First-principles data

Crystal  Symmetry  System  Method  Remark  Result  observed
Zr4S4SeTe3  Cm, monoclinic  -  SevenNet-0 (machine-learned potential)  -  ΘD (elastic) 170.5 K  -
ordered GaTe0.5Se0.5  -  2D form, two layers, parallel, Se over Te  HSE06@PBE  -  calculated direct band gap 1.552 eV  -
HfTiSiGe  Pmma, orthorhombic  2 + 2 superlattice  DFT (PBEsol)  -  calculated density 8.325 g/cm³; mean nearest-neighbour (NN) spacing 2.622 Å; lattice parameter a 4.574 Å; lattice parameter b 7.535 Å; cell length c 7.572 Å; average distance between Ge and its 12 nearest neighbours 2.879 Å  -
WSe2  -  2D form, two layers, turned 180°, Se over a hollow  r²SCAN+rVV10  -  electron affinity 3.71 eV  -
CdCl2  -  2D form  PBE+D3(BJ)  -  E_f -1.16 eV/atom  -
Mg2RbAgF6  P4/mmm, tetragonal  1 + 1 superlattice  DFT (PBE)  -  calculated density 4.447 g/cm³; mean nearest-neighbour (NN) spacing 2.177 Å; lattice parameter a 4.051 Å; cell length c 8.098 Å; average distance between Ag and its 12 nearest neighbours 2.831 Å; average distance between Rb and its 12 nearest neighbours 2.898 Å  -
Sc2In  P6_3/mmc, hexagonal  -  DFT (PBE)  doubtful  density of states N(E) averaged over approximately EF ± 0.4 eV 1.131 states/eV per atom  -
Sb3AlAs2P2  Pm, monoclinic  2 + 2 superlattice  DFT (PBE)  -  mean atomic volume 24.1 Å³ per atom  -
WSSe  -  2D form, two layers, turned 180°, Se over a hollow  DFT (PBE)  doubtful  electron affinity 4.61 eV  -
LaGaO3  Pm-3m, cubic  -  GW (G0W0 from PBE)  -  calculated band gap Eg 4.57 eV  LaGaO3 (Pnma): band gap = 4.4 eV
SnSb2Te4  -  2D form, two layers, parallel, Te over Sb  rev-vdW-DF2  -  calculated band gap Eg 0.43 eV  -
Au  -  -  rSCAN  -  mean atomic volume 17.6 Å³ per atom  volume = 16.96 Å³/atom (diffraction)
AuInSe2  -  2D form  DFT-LDA  -  work function 4.78 eV  -
InGaSbBi  R3m, rhombohedral  4 + 4 superlattice  PBE+D3  doubtful: it includes the strain energy of another functional's geometry  E_f -0.01 eV/atom  -
CuPt-ordered In0.5Al0.5P  R3m, rhombohedral  -  GFN1-xTB (tight binding)  -  mean atomic volume 23.8 Å³ per atom  -
2H-Ag  -  -  DFT (PBE)  doubtful  direction-averaged resistivity scaling figure of merit (ρ0λ) 8.643 10⁻¹⁶ Ω m²; basal-plane resistivity scaling figure of merit (ρ0λ) 8.444 10⁻¹⁶ Ω m²  -
CoNiCu2Al4  P4/mmm  2 + 2 superlattice  DFT (PBE)  doubtful  density of states N(E) averaged over approximately EF ± 0.4 eV 0.309 states/eV per atom; largest local magnetic moment (spin contribution) 0.532 Bohr magnetons  -
rock-salt NaCl  Fm-3m  -  BLYP  -  E_f -1.93 eV/atom  formation enthalpy = -411 kJ/mol, or -2.13 eV/atom (298 K, bomb calorimetry)
Ga4PAsBiSb  Cm, monoclinic  1 + 1 superlattice  DFT (PBEsol)  -  E_f -0.12 eV/atom  -
InAlGaN3  Pmm2, orthorhombic  1 + 1 superlattice  PET-MAD-S 1.6 (machine-learned potential)  -  compression modulus 178 GPa  -
Al3P2As  Cm, monoclinic  -  MACE-MPA-0 (machine-learned potential)  -  G_VRH 38.19 GPa; Hill-averaged Young's modulus 100.1 GPa; highest Γ-point phonon frequency of the simulation cell 419.0 cm⁻¹; Poisson's ratio νH in the Hill approximation 0.311; HV (empirical estimate) 5.766 GPa; vL (polycrystal) 7.070 km s⁻¹  -
CuAu-type AgInS2  -  -  r²SCAN+D4  -  calculated band gap Eg 0.60 eV  AgInS2 (tetragonal chalcopyrite-type): band gap = 1.87 eV
ordered GaSb0.5As0.5  Pmn2_1, orthorhombic  2 + 2 superlattice  DFT (PBEsol)  -  calculated band gap Eg 0.00 eV  GaSb0.5As0.5 (alloy, F-43m): band gap = 0.81 eV
Na2BiSbS3Te  Cm, monoclinic  3 + 3 superlattice  DFT (PBE)  -  orientationally averaged effective hole mass (harmonic average) 0.971 mₑ  -